Calculated properties

## Ag2P2O7 in C2/m, no. 12, neutral v_O (site 3 of 3), relative to the pure elements, supercell of 33 atoms
MACE-MPA-0 (machine-learned potential) results
E_f: 2.57 eV

## NiGa4Al in I4/mcm, no. 140, In_Ga, 1-in-16 replacement
r²SCAN+SOC results
remark: doubtful
near-Fermi-level density of states (DOS, window half-width ≈ 0.4 eV): 0.202 states/eV per atom

## Pb3SnS4 in Pmn21, no. 31, neutral Sn_Pb (site 1 of 2), relative to the pure elements, supercell of 32 atoms
SCAN results
remark: doubtful: it includes the strain energy of another functional's geometry
E_f: 0.44 eV

## LaAlO3 in C2/c, no. 15
r2SCAN results
a: 10.32 Å
lattice parameter b: 9.909 Å
c lattice constant: 5.810 Å
ρ: 4.933 g/cm3
average distance from each atom to its closest neighbor: 1.872 Å
∠(a, c) of the conventional cell: 104.2 deg
measured: LaAlO3 (pseudocubic perovskite, R-3c): density 6.51 g/cm³ (single crystal, 298 K)

## Y3Sc7 in C2/m, no. 12, (110)-oriented surface, film thickness 9.0 Å
HSE06 results
work function Φ: 2.91 eV

## GeTiO4 in Pmmm
LAK results
remark: doubtful: it includes the strain energy of another functional's geometry
E_form: -2.61 eV/atom

## Ti3Pd2Al2 in R-3m, no. 166, neutral C_i, cell size N_atoms = 28
r2SCAN results
near-Fermi-level density of states (DOS, window half-width ≈ 0.4 eV): 0.533 states/eV per atom
spin polarisation of the electronic states near the Fermi level: 22.79 %
net spin magnetic moment per cell: 14.71 μB
highest spin magnetic moment among all atomic sites: 1.175 μB

## InS in Pnnm, no. 58, Ir_S, 1-in-16 replacement
PBEsol results
energy of substitution: 2.68 eV

## PtS2Cl2 in C2/m
r²SCAN+D3(BJ) results
E_form: -0.55 eV/atom

## IrNi3 in P4/mmm, (110) surface, 11.0 Å film
r²SCAN+rVV10 results
remark: doubtful: it includes the strain energy of another functional's geometry
γ_surf: 2.92 J/m2

## CaRhP in P213, no. 198, (001)-oriented surface, film thickness 6.1 Å
HSE06 results
work function Φ: 3.57 eV

## LiAgHgSnS3Te in P1, no. 1
r2SCAN results
E_form: -0.54 eV/atom

## PtNi8 in I4/mmm, no. 139, (100)-oriented surface, film thickness 7.5 Å
r2SCAN results
near-Fermi-level density of states (DOS, window half-width ≈ 0.2 eV): 1.003 states/eV per atom
spin polarisation of the electronic states near the Fermi level: -70.01 %
highest spin magnetic moment among all atomic sites: 0.942 μB

## Pt2S2SeTe in P2/m, no. 10, neutral v_Te, relative to the pure elements, supercell of 24 atoms
optB88-vdW results
remark: doubtful: it includes the strain energy of another functional's geometry
E_f: 0.92 eV

## Ga8Te4Se3S in P1, no. 1, Pb_Ga (site 3 of 8), 1-in-16 replacement
rVV10 results
remark: doubtful: the moment doesn't fit the electron count, so bands are partly filled on this k-mesh
net spin magnetic moment per cell: 0.556 μB
highest spin magnetic moment among all atomic sites: 0.079 μB

## La3InSn3 in C2/m, no. 12, (100)-oriented surface, film thickness 11.4 Å
r2SCAN results
γ_surf: 0.71 J/m2

## V2Pd3 in I4/mmm, no. 139, (110)-oriented surface, film thickness 5.7 Å
HISS results
work function Φ: 4.34 eV

## In2PAs in Cm, neutral As-on-In antisite (site 2 of 4), 32-atom cell, from the pure elements
r²SCAN+D3(BJ) results
E_f: 2.22 eV

## RhPd3 in Pm-3m, neutral Pd-on-Rh antisite, 32-atom cell, Pd-rich
HSE06 results
remark: doubtful: it includes the strain energy of another functional's geometry
E_f: -0.07 eV

## MnRhCoGe in F-43m, no. 216, Ga_Co, 25% Ga substitution
optB86b-vdW results
near-Fermi-level density of states (DOS, window half-width ≈ 0.4 eV): 0.511 states/eV per atom
spin polarisation of the electronic states near the Fermi level: -3.63 %
net spin magnetic moment per cell: 19.31 μB
highest spin magnetic moment among all atomic sites: 3.361 μB

## LaYO3 in P-6m2, no. 187, Ba_La, 1-in-6 replacement
r2SCAN results
calculated largest gap near E_F: 2.500 eV
calculated energy gap between occupied and unoccupied states: 0.000 eV

## Zr2VCo2Cu in C2/m, no. 12
PET-OMat-S (machine-learned potential) results
B_0: 148 GPa

## In5As3Sb2 in C2/m, neutral Sb vacancy, 30-atom cell
HSE06 results
near-Fermi-level density of states (DOS, window half-width ≈ 0.4 eV): 0.358 states/eV per atom

## Ba2Pt2Al in R-3m, no. 166, (10-10)-oriented surface, film thickness 7.5 Å
LDA results
calculated band gap E_g: 0.00 eV

## YFePdSi2 in I-4m2, no. 119, (100)-oriented surface, film thickness 5.9 Å
HISS results
calculated band gap E_g: 0.00 eV

## In2GaAl2Sb5 in I-4m2, no. 119, (100)-oriented surface, film thickness 8.9 Å
MS0 results
remark: doubtful: it includes the strain energy of another functional's geometry
γ_surf: 0.56 J/m2

## MgH2OCl2 in Pnma, (001) surface, 16.9 Å film
HSE12 results
CBM depth below vacuum: 3.10 eV

## BaYb2NiO5 in Immm
r2SCAN results
remark: doubtful
cell volume per atom: 13.2 Å^3/atom
measured: volume 13.11 Å³/atom (diffraction)

## MgMnAu2 in P4/mmm, no. 123, Zn_Mn, 1-in-8 replacement
PBEsol results
energy of substitution: -0.65 eV

## Mg7CoGe6O21 in P1, far pair
HSE06 results
remark: doubtful
calculated largest gap near E_F: 2.852 eV

## A15 Nb3Ir, Ta_Nb, 1-in-24 replacement
BEEF-vdW results
near-Fermi-level density of states (DOS, window half-width ≈ 0.4 eV): 0.771 states/eV per atom

## In5Sn3 in P4/mmm, no. 123, neutral v_In (site 1 of 3), Sn-rich case, periodic cell with 32 atoms
r2SCAN results
E_f: 0.32 eV